Computed values

ilmenite-type MgSnO3 in R-3
functional: PET-OMAD-S (machine-learned potential)
remark: without LO-TO splitting
highest optical phonon frequency at Γ: 610 cm⁻¹

TaHfC2 in P4/mmm
functional: GGA-PBEsol
remark: without LO-TO splitting
highest optical phonon frequency at Γ: 638 cm⁻¹

CuBeS2 in P-4m2
functional: GGA-PBEsol
remark: without LO-TO splitting
highest optical phonon frequency at Γ: 577 cm⁻¹

wurtzite SiC
functional: GFN1-xTB (tight binding)
remark: without LO-TO splitting
highest optical phonon frequency at Γ: 712 cm⁻¹
experimental value: SiC (3C (zinc blende), F-43m): highest zone-centre phonon 797.5 cm⁻¹ (292 K, FTIR reflectance)

ordered Sc0.75Ga0.25N in R-3m
functional: GGA-PBEsol
remark: without LO-TO splitting
highest optical phonon frequency at Γ: 660 cm⁻¹

fluorite CaF2, +0.5% uniaxial strain parallel to [001]
functional: GGA-PBEsol
remark: without LO-TO splitting
highest optical phonon frequency at Γ: 320 cm⁻¹
experimental value: unstrained CaF2 (fluorite, Fm-3m): highest zone-centre phonon 320 cm⁻¹ (Raman spectroscopy)

A15 V3Pt in Pm-3n
functional: GGA-PBEsol
remark: without LO-TO splitting
highest optical phonon frequency at Γ: 294 cm⁻¹

ZnCa2P2 in I4/mmm
functional: PBEsol+D3
remark: without LO-TO splitting
highest optical phonon frequency at Γ: 429 cm⁻¹

TiMo3 in Cmmm
functional: r²SCAN
remark: without LO-TO splitting
highest optical phonon frequency at Γ: 256 cm⁻¹

NiRhRu2 in P3m1
functional: MACE-MPA-0 (machine-learned potential)
remark: without LO-TO splitting
highest optical phonon frequency at Γ: 239 cm⁻¹

LiN3 in R-3m
functional: SevenNet-l3i5 (machine-learned potential)
remark: without LO-TO splitting
highest optical phonon frequency at Γ: 2236 cm⁻¹
experimental value: LiN3 (C2/m): highest zone-centre phonon 2092 cm⁻¹ (infrared-active asymmetric azide stretch)

NiSc in Pm-3m
functional: PET-OMAD-S (machine-learned potential)
remark: without LO-TO splitting
highest optical phonon frequency at Γ: 201 cm⁻¹

TlYS2 in R-3m
functional: GGA-PBEsol
remark: without LO-TO splitting
highest optical phonon frequency at Γ: 266 cm⁻¹

ordered In0.5Ga0.5Sb in P4/mmm
functional: MACE-MPA-0 (machine-learned potential)
remark: without LO-TO splitting
highest optical phonon frequency at Γ: 121 cm⁻¹

BiTlS2 in R-3m, under an applied pressure of 6 GPa
functional: PET-OMAD-S (machine-learned potential)
remark: without LO-TO splitting
highest optical phonon frequency at Γ: 260 cm⁻¹

ordered Ga0.5Al0.5P in P-4m2
functional: GGA-PBEsol
remark: without LO-TO splitting
highest optical phonon frequency at Γ: 434 cm⁻¹